First-principles data

With DFT-PBEsol, we obtain for monoclinic HfTi<sub>3</sub>O<sub>8</sub> in #12 (+2% biaxial strain parallel to (100)) a half-trace of the in-plane stress tensor (compression negative) of 6.550 GPa.
Calculations on zinc-blende BP in F-43m with DFT-HSE06 yield a calculated bandgap energy of 1.97 eV. Measurements on it find a band gap of 2.0 eV (300 K).
With AM05, we obtain for trigonal AgSbSe<sub>2</sub> in #156 (under 6 GPa pressure) a volume per atom of 25.9 Å^3/atom.
With DFT-PBE, we obtain for hexagonal TaNbIn<sub>2</sub>Se<sub>4</sub> in #187 (under 4.5 GPa pressure) a DOS near E<sub>F</sub> (about ±0.4 eV) of 0.332 states/eV per atom.
With optB88-vdW, we obtain for cubic BaSrTi<sub>2</sub>O<sub>6</sub> in #225 a calculated bandgap energy of 1.78 eV. In the lab, Ba0.5Sr0.5TiO3 (alloy, Pm-3m) shows an optical gap of 3.96 eV (film).
With DFT-r2SCAN, we obtain for Ti2TaNbRu4 in Pmmm a volume per atom of 15.0 Å^3/atom.
Calculations on orthorhombic TiSiO<sub>4</sub> in #65 with SCAN (remark: doubtful: it includes the strain energy of another functional's geometry) yield a formation energy of -3.11 eV per atom.
Calculations on hexagonal VTaSe<sub>4</sub> in #187 (-0.8% biaxial strain parallel to (0001)) with PBE+D3(BJ) yield a unit-cell parameter a of 3.348 angstrom, a c lattice constant of 12.13 angstrom, a crystallographic density D<sub>x</sub> of 7.726 g/cm^3, an average nearest-neighbour interatomic distance of 2.534 angstrom, a min. Se–1NN distance of 2.490 angstrom and a maximum first-shell bond length around selenium of 2.578 angstrom.
Calculations on orthorhombic K<sub>2</sub>MnS<sub>2</sub> in #72 (+1.6% strain applied along the [100] axis) with DFT (LDA) yield a net magnetic moment μ of 1.00 Bohr magnetons per atom.
Calculations on orthorhombic Al<sub>3</sub>PAs<sub>2</sub> in #44 with PBEsol0 yield a calculated bandgap energy of 2.86 eV.
Calculations on cubic Cs<sub>2</sub>AgYF<sub>6</sub> in #225 with DFT-r2SCAN yield a volume per atom of 19.6 Å^3/atom.
With DFT (LDA), we obtain for zinc-blende CdS in #216 (+1% biaxial strain parallel to (001)) a strain energy per atom of 0.770 meV atom⁻¹ and a half-trace of the in-plane stress tensor (compression negative) of 0.506 GPa.
Calculations on monoclinic AgIn in #12 (-3.6% biaxial strain parallel to (001)) with DFT (LDA) yield a DOS near E<sub>F</sub> (about ±0.2 eV) of 0.297 states/eV per atom and a ⟨v<sub>F</sub>⟩ of 12.34 10⁵ m/s.
With PBE0@PBE, we obtain for CuAu-type GaInP<sub>2</sub> (under 1.5 GPa pressure) a calculated minimum direct energy gap of 2.401 eV. As measured, GaInP2 (alloy, F-43m) at ambient pressure has a band gap of 1.9 eV (295 K).
With GLLB-SC, we obtain for MgZnO2 in R3m (+2.4% uniaxial strain along [11-20]) a calculated bandgap energy of 3.68 eV. As measured, Mg0.5Zn0.5O (alloy) has a band gap of 4.5 eV (film, metastable solid solution).
Calculations on epsilon-Ti2N in P42/mnm (-2.4% biaxial strain in the (001) plane) with DFT (LDA) yield a DOS near E<sub>F</sub> (about ±0.2 eV) of 0.491 states/eV per atom, a strain energy per atom of 22.55 meV atom⁻¹ and a half-trace of the in-plane stress tensor (compression negative) of -12.92 GPa.
Calculations on MnGeN2 in P3m1 (+2% biaxial strain in the (0001) plane) with DFT-PBE (remark: not the ground state) yield a ⟨v<sub>F</sub>⟩ of 2.772 10⁵ m/s, a maximum site-projected spin moment of 2.987 Bohr magnetons and a half-trace of the in-plane stress tensor (compression negative) of 0.523 GPa. As measured, unstrained MnGeN2 (phase not stated) has an ordered moment of 4.8 μB (for Mn, 4.2 K).
Calculations on NaIO2F2 in Cmcm (+2.4% biaxial strain in the (010) plane) with DFT-PBEsol (remark: without LO-TO splitting) yield an ω<sub>max</sub>(Γ) of 832 cm-1.
Calculations on Co2PtCu4 in R3m with LDA (VWN) yield a DOS near E<sub>F</sub> (about ±0.2 eV) of 0.804 states/eV per atom, a spin polarization near the Fermi level of -57.43 % and a maximum site-projected spin moment of 1.669 Bohr magnetons.
With GFN1-xTB (tight binding), we obtain for monoclinic Ti<sub>2</sub>NbVN<sub>4</sub> in #12 (remark: without LO-TO splitting) an ω<sub>max</sub>(Γ) of 556 cm-1.
Calculations on Ga2AlP3 in P3m1 (+2% uniaxial strain along [0001], other dimensions held) with PET-OMAD-S (machine-learned potential) yield a strain energy per atom of 3.803 meV atom⁻¹ and an applied uniaxial stress (σ > 0 for tension) of 3.007 GPa.
With DFT-r2SCAN, we obtain for m-Ni<sub>4</sub>B<sub>3</sub> (+2% biaxial strain parallel to (100)) a DOS near E<sub>F</sub> (about ±0.4 eV) of 0.409 states/eV per atom.
Calculations on rock-salt SnSb in Fm-3m with DFT-r2SCAN yield a c<sub>44</sub> of 20.50 GPa, a VRH Poisson's ratio of 0.271, a polycrystalline P-wave velocity of 3.789 km/s, a polycrystalline transverse sound velocity of 2.124 km/s and a Θ<sub>D</sub> (elastic) of 229.3 K. In experiments on SnSb (rhombohedral, incommensurately modulated superlattice, R-3m), the Debye temperature is 208 K (calorimetric, specific heat).
Calculations on B1 NaF with DFT-PBE yield a calculated minimum direct energy gap of 6.138 eV. In the lab, it shows a band gap of 11.0 eV.